Simulation summary

When FeGa2 [Fm-3m] is calculated with r²SCAN (remark: not the ground state; doubtful), the volume is 14.8 Å³ per atom.
We ran non-SCC DFTB (tight binding) on SiO2 [C2] (-1.5% uniaxial strain along [100]) and found that its volume is 16.1 Å³ per atom. Experiment gives unstrained SiO2 (P3121) a volume of 12.58 Å³/atom (diffraction).
We ran TM on PtGeSi [F-43m] and found that its volume is 16.5 Å³ per atom.
When In2B2AsSb3 [P-4m2] is calculated with r²SCAN, the volume is 24.4 Å³ per atom.